YPdP (P6_3/mmc, hexagonal), (0001) in-plane biaxial strain of +2% by OFR2 -> volume 18.8 Å³/atom
Zn2SnO4 (Pbam, orthorhombic) by rigid-ion Morse (force field) -> volume 11.4 Å³/atom
Ba2ZrSnO6 (Fm-3m, cubic), pressure: 4.5 GPa by PBEsol -> computed smallest direct gap 4.532 eV; vs measured: BaZr0.5Sn0.5O3 (alloy, Pm-3m) at ambient pressure: band gap = 4.2 eV (UV-vis diffuse reflectance at room temperature)
Ag2Ge4Sb5As (Cm, monoclinic) by HSEsol+SOC -> volume 27.9 Å³/atom
Sn4SiGe3Se12 (P1, triclinic) by rVV10 -> volume 28.4 Å³/atom
TiNbMoSi (P4mm, tetragonal), lattice parameters set to TiNbMoGa values by PBEsol -> resistivity from phonons at 300 K (in the basal plane) 34.17 μΩ cm, resistivity from phonons at 300 K (along c) 49.33 μΩ cm, electron-phonon coupling constant λ 0.593, electrons' mean free path at 300 K 3.180 nm
Cd3Hg3Se2Te4 (Cm, monoclinic), ε_[010] = +1.2%, uniaxial by PET-MAD-S 1.6 (machine-learned potential) -> volume 33.4 Å³/atom
Pb2MgSnSe4 (P2/m, monoclinic), under uniaxial strain of +2.25% in the [010] direction, other dimensions fixed by r²SCAN+rVV10+SOC -> energy relative to the unstrained cell 3.686 meV/atom, uniaxial stress, positive in tension 1.959 GPa
ordered AlAs0.5P0.5 (R3m, rhombohedral) by PET-OMat-S (machine-learned potential) -> elastic constant C44 37.42 GPa, Poisson's ratio (Hill average) 0.259, Vickers hardness (empirical estimate) 6.415 GPa, longitudinal speed of sound in a polycrystal 6.606 km/s, transverse speed of sound in a polycrystal 3.767 km/s, elastic Debye temperature 443.7 K
Mg3Cu2Ag3 (P-62m) by r²SCAN -> energy of formation -0.07 eV/atom
Rb2MnBr4 (I4/mmm, tetragonal) by MACE-MPA-0 (machine-learned potential) (remark: not the ground state; without LO-TO splitting) -> top optical phonon 129 cm-1
Zr3SiSe (Cmcm, orthorhombic), (001) in-plane biaxial strain of +1.6% by r²SCAN (remark: without LO-TO splitting) -> top optical phonon 348 cm-1